Simulation summary

We ran LDA on ordered Sc0.25Ga0.5Al0.25N (P3m1) (-1.5% (0001) biaxial strain) and found that its computed lowest direct bandgap is 2.765 eV.
We ran HSE on ordered Sc0.5Al0.5N (Pmmn) (ε_[100] = -1.5%, uniaxial) and found that its computed lowest direct bandgap is 1.934 eV.
We ran HSE on Cs2LaBiS4 (P2/m) and found that its computed lowest direct bandgap is 2.792 eV.
When BeHgZnTe3 (Imm2) is calculated with r²SCAN, the computed lowest direct bandgap is 1.222 eV.
When MgSn2Se2Te (P3m1) is calculated with HSE (remark: doubtful), the computed lowest direct bandgap is 0.262 eV.
We ran HISS on AgCdSbO4 (I-4) (at the lattice parameters of AgZnSbO4) and found that its computed lowest direct bandgap is 2.817 eV.
When chalcopyrite BeSiP2 is calculated with evGW0@r2SCAN, the computed lowest direct bandgap is 2.005 eV.
When TaNiGa (F-43m) (+2% (001) biaxial strain) is calculated with LDA (remark: doubtful: the gap is so narrow that the bands may be crossed or inverted), the computed lowest direct bandgap is 0.135 eV.
We ran GGA-PBEsol on K2ScInO4 (P2/m) and found that its computed lowest direct bandgap is 3.098 eV.
We ran HSE on YAlO3 (yttrium monoaluminate) (P3m1) (-3% (0001) biaxial strain) and found that its computed lowest direct bandgap is 5.124 eV.
When Cu2ZnSiS4 (Pmn21) (+2.25% uniaxial strain along [001], other dimensions held) is calculated with GW (G0W0@r2SCAN), the computed lowest direct bandgap is 2.159 eV. In experiments on unstrained Cu2ZnSiS4 (wurtz-stannite, Pmn21), the smallest direct gap is 3.32 eV (300 K).
When beta-As2Te3 (R-3m) (+0.8% biaxial strain in the (0001) plane) is calculated with LDA (remark: doubtful: the gap is so narrow that the bands may be crossed or inverted), the computed lowest direct bandgap is 0.122 eV. Measurements on unstrained As2Te3 (C2/m) find a band gap of 1.0 eV (298 K).
We ran HSE on BaZnSbH (P3m1) and found that its computed lowest direct bandgap is 1.959 eV and its directional harmonic mean hole mass ⟨1/mh*⟩⁻¹ is 0.219 m_e.
We ran HSE on Be2Sn2PAs3 (C2) (+3% biaxial strain in the (001) plane) and found that its computed lowest direct bandgap is 1.528 eV, its energy relative to the unstrained structure is 16.80 meV atom⁻¹ and its average in-plane stress (tensile positive) is 4.024 GPa.
We ran HSE on W2TiMoSe8 (P3m1) (remark: doubtful: the gap is so narrow that the bands may be crossed or inverted) and found that its computed lowest direct bandgap is 1.294 eV.
We ran LDA on LiO (dilithium peroxide) (P-6m2) (shear strain of +1.5% between the [0001] and [11-20] directions) and found that its computed lowest direct bandgap is 2.168 eV. Experimentally, unstrained LiO (P63/mmc) has an optical gap of 3.0 eV (powder, 295 K, UV/Vis diffuse reflectance).
We ran GW (G0W0@PBEsol) on ordered Mg0.75Hg0.25Te (Pm) (at the lattice parameters of Cd3HgTe4) and found that its computed lowest direct bandgap is 1.787 eV.
When InBPSb (R3m) is calculated with LDA, the computed lowest direct bandgap is 0.587 eV.
We ran rSCAN on Al2BP3 (P3m1) (-1.5% (0001) biaxial strain, out-of-plane dimension fixed) and found that its computed lowest direct bandgap is 1.669 eV.
When RbIrSe2 (R-3m) (at the lattice parameters of KIrSe2) is calculated with DD-r2SCANH, the computed lowest direct bandgap is 2.008 eV.
When BaSbAuTe3 (P2_1/m) is calculated with B1WC, the computed lowest direct bandgap is 1.121 eV.
We ran mBJ on hexagonal chromium disilicide (ε_[0001] = -3.6%, uniaxial) and found that its computed lowest direct bandgap is 0.652 eV. In the lab, unstrained CrSi2 (P6222) shows a smallest direct gap of 0.67 eV (optical absorption).
When Na2PtSe2 (Cmc21) (-1.2% uniaxial strain along [010]) is calculated with evGW@r2SCAN, the computed lowest direct bandgap is 2.846 eV.
When Li4OBr2 (I4/mmm) (+0.75% uniaxial strain along [110]) is calculated with HSE, the computed lowest direct bandgap is 6.171 eV, the energy relative to the unstrained structure is 0.164 meV atom⁻¹ and the uniaxial stress (+ tensile, − compressive) is 0.458 GPa.